Computed values

Calculations on calcium copper phosphide (Ca2Cu6P5) (space group I4/mmm) ((001)-plane biaxial strain: -1%) with PBE+D3(BJ) yield a density of states within about 0.4 eV of the Fermi energy of 0.212 states/eV per atom.
Calculations on T′-La2PdO4 with DFT-PBE yield a cell volume per atom of 15.2 Å³/atom. As measured, La2PdO4 (I4/mmm) has a volume of 14.82 Å³/atom (diffraction).